LDA predicts that an ordered Cd₀.₂Hg₀.₄Zn₀.₄Te(100) slab in I4̄m2, tetragonal (8.9 Å thick layer) (remark: doubtful: it includes the strain energy of another functional's geometry) has a surface energy of 0.41 J/m². r²SCAN+rVV10 gives Ta₅TiFe₂ in P4̄m2, tetragonal a calculated band gap of 0.00 eV. r²SCAN gives a Zn atom occupying a Co lattice site (Zn_{Co}) (next to 8 Co and 4 Pd) in Co₅Pd₃ in I4/mmm, tetragonal (substitution level 1/20) (remark: doubtful: it includes the strain energy of another functional's geometry) a substitution energy of -0.40 eV. When bulk YNbO4 (C2/c) is measured, the band gap is 4.4 eV (transmittance). LDA gives an yttrium orthoniobate(010) slab in P2/c, monoclinic (10.8 Å thick layer) a calculated band gap of 3.08 eV. HISS gives a RuNi₅(010) slab in Pmmn, orthorhombic (11.2 Å thick layer) a calculated band gap of 0.00 eV. LDA predicts that the (11-20) surface of Ni2CuIn2 in P3m1 (4.2 Å film) has a calculated band gap of 0.00 eV. r²SCAN gives an AuAg₄In(100) slab in C2/m, monoclinic (8.7 Å thick layer) a mean distance to the nearest neighbour of 2.836 Å, a distance between the film's outermost nuclei of 7.041 Å and a shortest distance between two atoms of 2.815 Å. r²SCAN gives an Al atom occupying a Zn lattice site (Al_{Zn}) in Cs₂ZnP₂Se₆ in P1̄, triclinic (substitution level 1/4) a lattice constant a of 7.827 Å, a lattice constant b of 7.845 Å, a lattice constant c of 12.87 Å, a mean distance from the doped site to its 4 nearest neighbours of 2.412 Å and a change in volume per atom of 0.579 %. GGA-PBEsol predicts that a clinopyroxene SrCoGe₂O₆(001) slab (7.9 Å thick layer) has a net moment of 0.30 μB per atom. LAK gives a neutral missing Cd atom (v_{Cd}) (site 7 of 7) in Cd₇Se₆Te in R3m, rhombohedral (periodic cell with 42 atoms) (remark: doubtful) a calculated widest gap near the Fermi level of 1.018 eV. r²SCAN gives a NbCu₂(112̄0) slab in P6/mmm, hexagonal (6.4 Å thick layer) a work function of 4.79 eV. MS1 gives a neutral missing Ca atom (v_{Ca}) (site 3 of 4) in Ca₇Sn₂GeN₂ in Cmmm, orthorhombic (24-atom host supercell, chemical potentials taken from the elemental phases) (remark: doubtful: it includes the strain energy of another functional's geometry) a defect formation energy of 3.18 eV. HISS gives the (11-20) surface of GaAl2N2P in P3m1 (5.0 Å film) a calculated smallest direct gap of 2.162 eV. r²SCAN+SOC gives an In atom occupying a Si lattice site (In_{Si}) in Cr3Si-type Nb₃Si (substitution level 1/16) a density of states within about 0.4 eV of the Fermi level of 0.997 states/eV per atom. PET-OMAD-S (machine-learned potential) gives a Rb₂N₃I(100) slab in P4/mbm, tetragonal (12.4 Å thick layer) a surface energy of 0.15 J/m². r²SCAN predicts that CaGa2As2O7 in R32 (remark: doubtful) has a hole mass (harmonic mean over directions) of 3.089 m_e. PET-OMAD-S (machine-learned potential) gives Pt₂PdIn₄ in R3̄m, rhombohedral a bulk modulus of 103 GPa. r²SCAN predicts that neutral interstitial N (Nᵢ) in NiAu₂Zn in P4/mmm, tetragonal (32-atom host supercell, chemical potentials taken from the elemental phases) has a defect formation energy of 1.87 eV. LDA predicts that a neutral missing Nb atom (v_{Nb}) in niobium oxide tribromide in P4̄2₁m, tetragonal (periodic cell with 40 atoms) has a net spin moment of the cell of 1.001 μB and a largest spin moment on one atom of 0.334 μB. GGA-PBEsol predicts that LiCd₂La₃Pd₃ in Amm2, orthorhombic has a density of states within about 0.4 eV of the Fermi level of 0.691 states/eV per atom and an energy of mixing from LiLaPd and CdLaPd in the P-62m structure of 4.085 meV/atom. HSE gives SrAuBi in F4̄3m, cubic a density of states within about 0.4 eV of the Fermi level of 0.085 states/eV per atom. r²SCAN gives a TiRu₆Si₅(010) slab in Cmmm, orthorhombic (18.7 Å thick layer) a density of states within about 0.2 eV of the Fermi level of 0.261 states/eV per atom. r²SCAN+SOC predicts that SrPt₂CuSi₂ in P3̄m1, trigonal has a density of states within about 0.2 eV of the Fermi level of 0.332 states/eV per atom. r²SCAN predicts that In₆WO₁₂ in R3̄, rhombohedral has a calculated widest gap near the Fermi level of 2.665 eV and a calculated gap between filled and empty levels of 2.665 eV.